At the rev-vdW-DF2 level, Cu2Al3 (I4/mmm, No. 139) shows a cell volume per atom of 14.1 Å^3/atom. At the DFT (PBEsol) level, CdAlSiN3 (P21, No. 4) (+3% biaxial strain in the (100) plane) shows a cell volume per atom of 11.8 Å^3/atom. At the DFT (PBEsol) level, SrCaPd2Au8 (Imm2, No. 44) shows a cell volume per atom of 19.9 Å^3/atom. At the HISS+SOC level, PtNiCuAl2 (Cm, No. 8) shows a cell volume per atom of 14.4 Å^3/atom. Experiment gives unstrained Cu3N (Pm-3m) a volume of 13.87 Å³/atom (diffraction). According to HISS, anti-ReO3 copper nitride (+2.4% biaxial strain in the (110) plane) has a cell volume per atom of 14.1 Å^3/atom. At the DFT (PBEsol) level, Y3GaN (Pm-3m) (-0.8% uniaxial strain along [001]) shows a cell volume per atom of 20.6 Å^3/atom. According to DFT (PBEsol), LiLaTe2 (P3m1, No. 156) has a cell volume per atom of 33.4 Å^3/atom. At the CHGNet 0.3.0+D3(BJ) (machine-learned potential) level, 2H-tin disulfide (-0.8% biaxial strain in the (10-10) plane) shows a cell volume per atom of 22.3 Å^3/atom. At the r2SCAN meta-GGA level, V6PtIn (Pm-3, No. 200) shows a cell volume per atom of 14.3 Å^3/atom. According to r2SCAN meta-GGA, Hg3SeTe2 (Pmm2, No. 25) has a cell volume per atom of 33.5 Å^3/atom. According to PET-OMat-S (machine-learned potential), SrCuAgGeS3Se (P1, No. 1) has a cell volume per atom of 23.0 Å^3/atom. According to DFT (PBEsol), KBeAs (P-6m2, No. 187) has a cell volume per atom of 22.2 Å^3/atom. According to HSE06 hybrid DFT, In2GaAlSb3As (P1, No. 1) has a cell volume per atom of 30.2 Å^3/atom. At the HSE06 hybrid DFT level, LaIrGe3 (I4mm, No. 107) shows a cell volume per atom of 19.8 Å^3/atom. At the r2SCAN+rVV10 level, SrPbCu2O2Te2 (P3m1, No. 156) shows a cell volume per atom of 22.0 Å^3/atom. At the DFT (PBEsol) level, CsAlS2 (C2/c) (+2.4% uniaxial strain along [010]) shows a cell volume per atom of 30.4 Å^3/atom.